tetragonal intermetallic La4CuZn3 in No. 123 / DFT-r2SCAN / resistivity times mean free path along worst axis: 24.6 ×10⁻¹⁶ Ω m²
monoclinic La6SbAs2S3 in No. 12 / r2SCAN+rVV10 / states at the Fermi level per eV per atom of its element (S 3p): 0.049
orthorhombic NbSbO4 in No. 52 / DFT-r2SCAN / electron density of states mass: 2.9 m_e / effective density of conduction states at 300 K: 1.3e+20 per cm³ / distance to the next conduction band: 0.00 eV / hole mass: 3.0 m_e / hole density of states mass: 4.8 m_e / effective density of valence states at 300 K: 2.7e+20 per cm³
tetragonal holmium manganese silicide (HoMn2Si2) in No. 139 / DFT-r2SCAN / states at the Fermi level: 0.37 per eV per atom
monoclinic silver manganese fluoride (Ag3MnF6) in No. 14 / r2SCAN+U / mean Bader basin volume (Ag): 18.0 Å³ / mean Bader basin volume (Mn): 7.5 Å³ / mean Bader basin volume (F): 12.8 Å³
La6CN2F3 in C2/m / DFT-r2SCAN / reflectance (450 nm): 15 % / reflectance (550 nm): 32 % / reflectance (633 nm): 49 % / reflectance (650 nm): 53 %
monoclinic iron germanide (Fe7Ge3) in No. 12 / DFT-r2SCAN / magnetisation: 1.71 T / spin polarisation at Fermi level: -29 %
ScW5Mo6 in Immm / DFT-r2SCAN / volume: 16.0 Å³ per atom
monoclinic intermetallic CuIn in No. 12 / DFT-r2SCAN / colour CIELAB (L*): 89 / colour CIELAB (a*): -2 / colour CIELAB (b*): 1 / colour CIELAB (C*): 2
La8Ru3Rh2 in C2/m / DFT-r2SCAN / density: 6.91 g/cm³
CaGa2TeO6 in C2/c / DFT-r2SCAN / hole mass (at 28° from the normal to the ab plane): 2.0 m_e / hole mass (along b): 5.5 m_e / hole mass (at 3° from [10−1]): 11 m_e
triclinic BiGeF5 in No. 1 / DFT-r2SCAN / bulk modulus: 13 GPa
monoclinic intermetallic V2Mo3Cr2 in No. 12 / DFT-r2SCAN / states at the Fermi level: 0.38 per eV per atom
RbCoCl3 in P63/mmc / r2SCAN+U+rVV10 shifted to the HSE06 gap / refractive index at 589 nm (across c): 1.75 / refractive index at 589 nm (along c): 1.78 [experiment: refractive index 1.668 (at 589 nm, in the basal plane, grain immersion in white light), refractive index 1.74 (at 589 nm, along c, grain immersion in white light)]
monoclinic Y4CPS2 in No. 10 / DFT-r2SCAN / unscreened plasma energy of free electrons: 3.91 eV / least unscreened plasma energy over polarisations: 3.70 eV / lowest plasmon: 1.29 eV / width of clear window above plasmon: 0.33 eV / sunlight absorbed by an opaque piece: 64 % / daylight through a 10 nm film: 54 %
ScMgB4 in Immm / DFT-r2SCAN / elastic constant (C11): 517 GPa / elastic constant (C12): 45.3 GPa / elastic constant (C13): 32.9 GPa / elastic constant (C22): 461 GPa / elastic constant (C23): 53.5 GPa / elastic constant (C33): 352 GPa